{"compound": "cubic SrRuO₃", "method": "MS2", "net spin moment [μB/atom]": 0.40, "lab value": "SrRuO3 (orthorhombic): saturation moment per atom 0.28 μB (low temperature)"}
{"compound": "Mn3Fe4Co", "space_group": "C2/m", "system": "+1% uniaxial strain along [100]", "method": "GGA-PBEsol", "net spin moment [μB/atom]": 1.70}
{"compound": "MnFe₂", "space_group": "P3̄m1", "system": "-2% biaxial strain in the (0001) plane", "method": "GGA-PBEsol", "net spin moment [μB/atom]": 1.63}
{"compound": "Sr₄V₂CO₉", "space_group": "Imm2", "method": "PBE+U", "net spin moment [μB/atom]": 0.25}
{"compound": "Cr₂SeTe", "space_group": "Pmn2₁", "system": "+2.4% uniaxial strain along [100], other dimensions held", "method": "DFT-LDA", "net spin moment [μB/atom]": 0.00}
{"compound": "Ba₂HfRuO₆", "space_group": "Fm3̄m", "method": "r²SCAN", "net spin moment [μB/atom]": 0.20}
{"compound": "Li2CoCl4", "space_group": "Cmmm", "system": "-4.5% biaxial strain in the (001) plane", "method": "GGA-PBEsol", "net spin moment [μB/atom]": 0.43, "lab value": "unstrained Li2CoCl4 (Cmmm): saturation moment per atom 0.34 μB (powder, in a saturating field, 2.5 K, SQUID magnetisation at 70 kOe)"}
{"compound": "PbRuO₃Se", "space_group": "Amm2", "method": "GGA-PBEsol", "net spin moment [μB/atom]": 0.18}
{"compound": "LiPbTiH₆", "space_group": "I4̄m2", "method": "vdW-DF-cx", "net spin moment [μB/atom]": 0.07}
{"compound": "CsNi2As6O18", "space_group": "Cm", "method": "r²SCAN", "net spin moment [μB/atom]": 0.18}
{"compound": "Ba₂LiOsO₆", "space_group": "Fm3̄m", "method": "GGA-PBEsol", "remark": "doubtful: the smearing may have much effect on the result", "net spin moment [μB/atom]": 0.00}
{"compound": "Cu3Au-type MnPd₃", "method": "r2SCAN+rVV10", "net spin moment [μB/atom]": 1.24}
{"compound": "Be₅CoO₆", "space_group": "Cm", "method": "HSEsol", "remark": "not the ground state", "net spin moment [μB/atom]": 0.25}
{"compound": "Fe₃Co₂Ni₇", "space_group": "P4̄m2", "system": "-1.2% biaxial strain in the (001) plane", "method": "GGA-PBEsol", "net spin moment [μB/atom]": 1.31}
{"compound": "MnPdGe", "space_group": "P-62m", "system": "spins ferromagnetic", "method": "GGA-PBE", "net spin moment [μB/atom]": 1.09, "lab value": "MnPdGe (P-62m): saturation moment per atom 1.167 μB (powder, 6 K, saturation magnetization)"}
{"compound": "MnFeP₂Te₆", "system": "freestanding sheet", "method": "HSE", "net spin moment [μB/atom]": 0.49}
{"compound": "Ti₂CrCN₂", "space_group": "P3̄m1", "system": "-2.25% biaxial strain in the (11-20) plane", "method": "DFT-LDA", "net spin moment [μB/atom]": 0.36}
{"compound": "ScVO₂F₂", "space_group": "C2/c", "method": "r²SCAN", "net spin moment [μB/atom]": 0.33}
{"compound": "Ni₃Fe", "space_group": "I4/mmm", "method": "GGA-PBEsol", "net spin moment [μB/atom]": 1.12, "lab value": "Ni3Fe (Pm-3m): saturation moment per atom 1.183 μB (magnetic induction)"}
{"compound": "Pb₂TiVS₆", "space_group": "Pmm2", "system": "+1.6% biaxial strain in the (001) plane, other dimensions held", "method": "HSE", "net spin moment [μB/atom]": 0.10}
{"compound": "CrVO3F2", "space_group": "Cmcm", "method": "r²SCAN", "net spin moment [μB/atom]": 0.43}
{"compound": "D03 Fe₃Si", "method": "r2SCAN+rVV10", "net spin moment [μB/atom]": 1.51, "lab value": "saturation moment per atom 1.27 μB (D0_3, 6.5 K, bulk, prepared at 800 C)"}
{"compound": "MnNi₂Zn", "space_group": "Pmmm", "system": "+1.5% shear strain between [010] and [100]", "method": "GGA-PBEsol", "net spin moment [μB/atom]": 1.09}
{"compound": "IrCo", "space_group": "Pm", "system": "-3% biaxial strain in the (010) plane", "method": "optB88-vdW", "net spin moment [μB/atom]": 0.69}
{"compound": "HfVSe4", "space_group": "Cmmm", "system": "+3% uniaxial strain along [100]", "method": "r²SCAN", "net spin moment [μB/atom]": 0.17}
{"compound": "Fe₃Ag", "space_group": "Pm3̄m", "method": "r²SCAN", "net spin moment [μB/atom]": 2.20}
{"compound": "K2MoCl3Br3", "space_group": "R3m", "method": "DFT-LDA", "net spin moment [μB/atom]": 0.22}
{"compound": "VPtS₂Se₂", "space_group": "P3̄m1", "method": "revTPSS", "net spin moment [μB/atom]": 0.22}
{"compound": "Ta₂Ni₂Ga", "space_group": "P4/mbm", "method": "GGA-PBE", "net spin moment [μB/atom]": 0.00}
{"compound": "Heusler MnCo2Si", "space_group": "Fm-3m", "method": "SCAN", "net spin moment [μB/atom]": 1.25, "lab value": "saturation moment per atom 1.27 μB"}
{"compound": "FePtPdNi", "space_group": "Pmmm", "system": "+1.5% biaxial strain in the (010) plane, other dimensions held", "method": "DFT-LDA", "net spin moment [μB/atom]": 1.15}
{"compound": "Ba₂FeWO₆", "space_group": "I4/mmm", "method": "r²SCAN", "net spin moment [μB/atom]": 0.00}